Simulation summary

orthorhombic Rb2TiO3 (rubidium metatitanate) (Cmcm, no. 63), gap: HSE06 by the Bethe-Salpeter equation (on r²SCAN's bands, from HSE06's gap) => first bright exciton energy (based on the HSE06 gap) 3.64 eV
Na5InO4 (Pmmn) by r²SCAN => volumetric mass density 3.21 g/cm³, decomposition energy (negative if stable) 6 meV atom⁻¹, cohesive energy 3.48 eV per atom
monoclinic IrSCl3 (Cm, no. 8) by r²SCAN+rVV10 => exfoliation energy per unit area 12.5 meV/Å²
tetragonal BaCaTiO4 (barium calcium titanium oxide) (I-4, no. 82) by r²SCAN => formation energy from the elements -3.15 eV per atom
tetragonal MnSn2Te3 (manganese tin telluride) (P4/nmm, no. 129) by r²SCAN+rVV10 => atomic volume 31.7 Å³/atom
rhombohedral FeAl2CrO6 (iron aluminum chromium oxide) (R3, no. 146) by r²SCAN+U => formation energy from the elements -2.69 eV per atom
monoclinic Ba3Sb2B2Se8 (C2/m, no. 12) by r²SCAN+rVV10 => volumetric mass density 5.00 g/cm³, decomposition energy (negative if stable) 53 meV atom⁻¹, cohesive energy 4.20 eV per atom
rhombohedral Co3V2O8 (cobalt orthovanadate) (R-3m, no. 166) by PBE+U => magnetic moment 0.69 μB per atom
BeO (Fm-3m) by r²SCAN => formation energy from the elements -2.47 eV per atom [expt.: BeO (P63mc): formation enthalpy -609.4 kJ/mol (298 K)]
tetragonal Sr2CoFeO6 (strontium cobalt iron oxide) (I4/mmm, no. 139) by r²SCAN+U => volumetric mass density 5.62 g/cm³, electronic DOS g(E_F) 0.12 per eV per atom
tetragonal CrS (chromium(II) sulfide) (P42/mmc, no. 131) by r²SCAN+rVV10 => atomic volume 19.9 Å³/atom [expt.: CrS (P63/mmc): volume 14.81 Å³/atom (diffraction)]
tetragonal KCuTe2 (potassium copper telluride) (P4/nmm, no. 129) by r²SCAN => formation energy from the elements -0.57 eV per atom
orthorhombic Cr3TeO8 (Immm, no. 71) by r²SCAN+U => formation energy from the elements -1.95 eV per atom
rhombohedral LiYTe2 (lithium yttrium telluride) (R-3m, no. 166) by HSE06 => computed min. direct gap 2.89 eV, volumetric mass density 5.11 g/cm³, decomposition energy (negative if stable) -25 meV atom⁻¹
hexagonal Cs3Ti2Br9 (cesium titanium bromide) (P63/mmc, no. 194) by r²SCAN+U+rVV10 => atomic volume 33.2 Å³/atom
tetragonal Ba2CuO2Cl2 (I4/mmm, no. 139) by r²SCAN => computed bandgap 0.41 eV
rhombohedral Nb2Ru3AlAs (niobium ruthenium aluminum arsenide) (R3m, no. 160), nonmagnetic calculation by r²SCAN => computed min. direct gap 0.72 eV
monoclinic Li2MgMn3O6 (lithium magnesium manganese oxide) (C2/m, no. 12) by r²SCAN => formation energy from the elements -2.20 eV per atom
trigonal MoPdP8 (molybdenum palladium phosphide) (P-31c, no. 163) by r²SCAN => magnetic moment 0.00 μB per atom
Mn2V5O8 (C2) by r²SCAN+U => volumetric mass density 5.03 g/cm³, decomposition energy (negative if stable) 94 meV atom⁻¹
orthorhombic ScWCo2B2 (scandium tungsten cobalt boride) (Pmn21, no. 31) by r²SCAN => modulus of elasticity in shear 133.7 GPa, Young's modulus E 340 GPa
tetragonal Ba2EuNiTa2O9 (I4/mmm, no. 139) by r²SCAN+U (remark: the magnetic order is undecided) => largest site-resolved magnetic moment 6.74 μB, saturation magnetisation μ_0M_s 0.00 T, absolute DOS spin polarization at E_F 0.0 %, energetic preference for ferromagnetism over the lowest-lying alternative ordering -3 meV per magnetic atom
tetragonal CsH4F5 (I-4, no. 82) by HSE06 => computed min. direct gap 9.78 eV
Fe2(OH)3Br (Pm) by r²SCAN+rVV10 => computed bandgap 0.99 eV
cubic Cs3KAg4 intermetallic (Pm-3m, no. 221) by PBE => magnetic moment 0.00 μB per atom
CrAl8 (P63/mcm) by r²SCAN => largest site-resolved magnetic moment 2.83 μB, saturation magnetisation μ_0M_s 0.00 T, absolute DOS spin polarization at E_F 0.0 %, energetic preference for ferromagnetism over the lowest-lying alternative ordering -104 meV per magnetic atom
Sr3UO6 (P21/c) by PBE => formation energy from the elements -3.10 eV per atom [expt.: Sr3UO6 (P21): formation enthalpy -3263.1 kJ/mol, or -3.382 eV/atom (298 K, from dissolution in 6.00 M HNO3, solution calorimetry)]
rhombohedral LaAlO3 (R-3c), no spin by r²SCAN => atomic volume 10.9 Å³/atom [expt.: LaAlO3 (R-3c): volume 11.05 Å³/atom (diffraction)]
rhombohedral CrF3 (chromium(III) fluoride) (R-3c, no. 167) by HSE06 => computed min. direct gap 5.21 eV, volumetric mass density 3.63 g/cm³ [expt.: density 3.8 g/cm³ (288 to 298 K)]
tetragonal Mn5Co3Sb4 (manganese cobalt antimonide) (P-42m, no. 111) by r²SCAN => magnetic moment 0.00 μB per atom
trigonal K2SnAs2S6 (P-3, no. 147) by PBE => volumetric mass density 3.04 g/cm³, decomposition energy (negative if stable) -14 meV atom⁻¹, cohesive energy 3.27 eV per atom [expt.: K2SnAs2S6 (phase not stated): density 3.18 g/cm³ (calculated from X-ray cell)]
TlCr2F5 (Immm) by r²SCAN+U => volumetric mass density 4.82 g/cm³, decomposition energy (negative if stable) 102 meV atom⁻¹